monoclinic Cd2 Mn3 O8 (No. 12); r²SCAN+U (remark: the magnetic order is undecided); maximum local magnetic moment 2.67 μB; spontaneous magnetization 0.72 T; magnetic energy difference ΔE = E_other − EFM (lowest-energy other order) 0.0 meV per magnetic atom
orthorhombic Fe6 Ga6 Sc1 (No. 71); r2SCAN; maximum local magnetic moment 2.43 μB; spontaneous magnetization 0.84 T; abs((N_↑ − N_↓)/(N_↑ + N_↓)) at EF 53 %; magnetic energy difference ΔE = E_other − EFM (lowest-energy other order) 7 meV per magnetic atom
rhombohedral In1 Ni2 O6 Sb1 (No. 146); r²SCAN+U; maximum local magnetic moment 1.69 μB; spontaneous magnetization 0.00 T; magnetic energy difference ΔE = E_other − EFM (lowest-energy other order) -21 meV per magnetic atom; vs expt.: ordered moment = 1.89 μB (for Ni, at 1.7 K, by neutron diffraction, on a powder)
Rb2KMoCl6 (Fm-3m); HSE06; maximum local magnetic moment 2.07 μB; spontaneous magnetization 0.00 T; magnetic energy difference ΔE = E_other − EFM (lowest-energy other order) -2 meV per magnetic atom
tetragonal Mn2 Pt9 Sb1 (No. 123); r2SCAN; maximum local magnetic moment 4.13 μB; spontaneous magnetization 0.00 T; abs((N_↑ − N_↓)/(N_↑ + N_↓)) at EF 0.00 %; magnetic energy difference ΔE = E_other − EFM (lowest-energy other order) -4 meV per magnetic atom
monoclinic FeAsO4 (P21/c); r2SCAN; maximum local magnetic moment 3.79 μB; spontaneous magnetization 0.00 T; magnetic energy difference ΔE = E_other − EFM (lowest-energy other order) -50 meV per magnetic atom; vs expt.: ordered moment = 4.01 μB (for Fe, 4.2 K, time-of-flight neutron powder diffraction)
NbFe3Ni12 (P4/mmm); r2SCAN (remark: the magnetic order is undecided); maximum local magnetic moment 3.26 μB; spontaneous magnetization 0.00 T; abs((N_↑ − N_↓)/(N_↑ + N_↓)) at EF 0.00 %; magnetic energy difference ΔE = E_other − EFM (lowest-energy other order) -1 meV per magnetic atom
layered perovskite distrontium ruthenate (No. 139); r2SCAN (remark: the magnetic order is undecided); maximum local magnetic moment 1.09 μB; spontaneous magnetization 0.24 T; abs((N_↑ − N_↓)/(N_↑ + N_↓)) at EF 99 %; magnetic energy difference ΔE = E_other − EFM (lowest-energy other order) 3 meV per magnetic atom
Ti3CBi (Pm-3m); r2SCAN (remark: the magnetic order is undecided); maximum local magnetic moment 0.51 μB; spontaneous magnetization 0.36 T; abs((N_↑ − N_↓)/(N_↑ + N_↓)) at EF 35 %; magnetic energy difference ΔE = E_other − EFM (lowest-energy other order) 0.0 meV per magnetic atom
monoclinic Ca2 Mn1 O6 Sn1 (No. 14); r²SCAN+U; maximum local magnetic moment 2.64 μB; spontaneous magnetization 0.31 T; magnetic energy difference ΔE = E_other − EFM (lowest-energy other order) 3 meV per magnetic atom
Sr3FeMoO7 (I4mm); r²SCAN+U; maximum local magnetic moment 3.86 μB; spontaneous magnetization 0.00 T; magnetic energy difference ΔE = E_other − EFM (lowest-energy other order) -184 meV per magnetic atom
G-phase Sc6Ni16Ge7; r²SCAN+rVV10 (remark: the magnetic order is undecided); maximum local magnetic moment 0.04 μB; spontaneous magnetization 0.03 T; abs((N_↑ − N_↓)/(N_↑ + N_↓)) at EF 1 %; magnetic energy difference ΔE = E_other − EFM (lowest-energy other order) 2 meV per magnetic atom
orthorhombic Mn2 N1 Zn1 (No. 63); r2SCAN; maximum local magnetic moment 3.16 μB; spontaneous magnetization 0.00 T; abs((N_↑ − N_↓)/(N_↑ + N_↓)) at EF 0.00 %; magnetic energy difference ΔE = E_other − EFM (lowest-energy other order) -218 meV per magnetic atom
monoclinic Ga4 Mn1 O8 (No. 12); r2SCAN (remark: the magnetic order is undecided); maximum local magnetic moment 2.50 μB; spontaneous magnetization 0.25 T; magnetic energy difference ΔE = E_other − EFM (lowest-energy other order) 0.0 meV per magnetic atom
Ca4RuO6 (R-3c); r2SCAN; maximum local magnetic moment 1.14 μB; spontaneous magnetization 0.00 T; magnetic energy difference ΔE = E_other − EFM (lowest-energy other order) -13 meV per magnetic atom
β-VTeO4; r2SCAN (remark: the magnetic order is undecided); maximum local magnetic moment 0.69 μB; spontaneous magnetization 0.14 T; magnetic energy difference ΔE = E_other − EFM (lowest-energy other order) 0.0 meV per magnetic atom
orthorhombic C2 Fe1 Y2 (No. 62); r2SCAN; maximum local magnetic moment 1.91 μB; spontaneous magnetization 0.10 T; abs((N_↑ − N_↓)/(N_↑ + N_↓)) at EF 6 %; magnetic energy difference ΔE = E_other − EFM (lowest-energy other order) -76 meV per magnetic atom
orthorhombic Ag2 F7 Hf1 (No. 63); r2SCAN; maximum local magnetic moment 0.63 μB; spontaneous magnetization 0.00 T; magnetic energy difference ΔE = E_other − EFM (lowest-energy other order) -8 meV per magnetic atom
hexagonal Ce1 Ga3 Pd2 (No. 191); r2SCAN (remark: the magnetic order is undecided); maximum local magnetic moment 0.90 μB; spontaneous magnetization 0.00 T; abs((N_↑ − N_↓)/(N_↑ + N_↓)) at EF 0.00 %; magnetic energy difference ΔE = E_other − EFM (lowest-energy other order) -2 meV per magnetic atom
cubic Ca1 S8 V4 (No. 216); r2SCAN; maximum local magnetic moment 1.46 μB; spontaneous magnetization 0.27 T; magnetic energy difference ΔE = E_other − EFM (lowest-energy other order) 21 meV per magnetic atom
GSGG (Gd3Sc2Ga3O12); r2SCAN (remark: the magnetic order is undecided); maximum local magnetic moment 6.89 μB; spontaneous magnetization 0.00 T; magnetic energy difference ΔE = E_other − EFM (lowest-energy other order) 0.0 meV per magnetic atom; vs expt.: ordered moment = 6.92 μB (powder, for Gd, field-saturated magnetisation per Gd at 2 K)
VOCl (Pmmn); r²SCAN+U+rVV10; maximum local magnetic moment 1.51 μB; spontaneous magnetization 0.00 T; magnetic energy difference ΔE = E_other − EFM (lowest-energy other order) -13 meV per magnetic atom; vs expt.: ordered moment = 1.3 μB (for V, 2 K, neutron powder diffraction)
triclinic Ca3 Fe1 Mg1 Na1 O14 Si4 (No. 1); r2SCAN (remark: the magnetic order is undecided); maximum local magnetic moment 3.73 μB; spontaneous magnetization 0.19 T; magnetic energy difference ΔE = E_other − EFM (lowest-energy other order) 0.0 meV per magnetic atom
C15 ZrFe2 (No. 227); r2SCAN; maximum local magnetic moment 2.51 μB; spontaneous magnetization 0.93 T; abs((N_↑ − N_↓)/(N_↑ + N_↓)) at EF 11 %; magnetic energy difference ΔE = E_other − EFM (lowest-energy other order) 151 meV per magnetic atom; vs expt.: ordered moment = 2.11 μB (single crystal, for Fe, 4.2 K, polarized and unpolarized neutron diffraction), saturation moment per atom = 1.153 μB (single crystal, 4.2 K, saturation magnetization)